First-principles data

We ran PBEsol+U on HfO2 (P42/nmc) and found that its volume is 10.8 Å³ per atom. In the lab, HfO2 (P21/c) shows a volume of 11.53 Å³/atom (diffraction).
When In2GaAlAs4 (Pmm2) (+1% biaxial strain in the (100) plane) is calculated with PBE, the longest distance from In to its first shell of neighbours is 2.669 Å and the strain normal to the (100) plane is -0.619 %.
When LiMn2O3 (C2/c) (+1% biaxial strain in the (100) plane) is calculated with PBEsol (remark: not the ground state), the volume is 9.3 Å³ per atom.
We ran EAM (force field) on Fe7CoPtNi5 (P4mm) and found that its bulk modulus is 143 GPa.
When Mo4Re (C2/m) (-1% biaxial strain in the (001) plane) is calculated with PBEsol, the volume is 15.0 Å³ per atom.
When TiMn5Sn2 (Amm2) is calculated with PET-OMat-S (machine-learned potential), the volume is 14.6 Å³ per atom.
When alpha-Mg (-1.5% biaxial strain in the (10-10) plane) is calculated with PET-OMAD-S (machine-learned potential), the volume is 22.0 Å³ per atom. Measurements on unstrained Mg (P63/mmc) find a volume of 23.79 Å³/atom (diffraction).
We ran PET-OMat-S (machine-learned potential) on Pt4BC (I4/mmm) and found that its lowest optical phonon at the zone centre (negative if imaginary) is -310.4 cm⁻¹.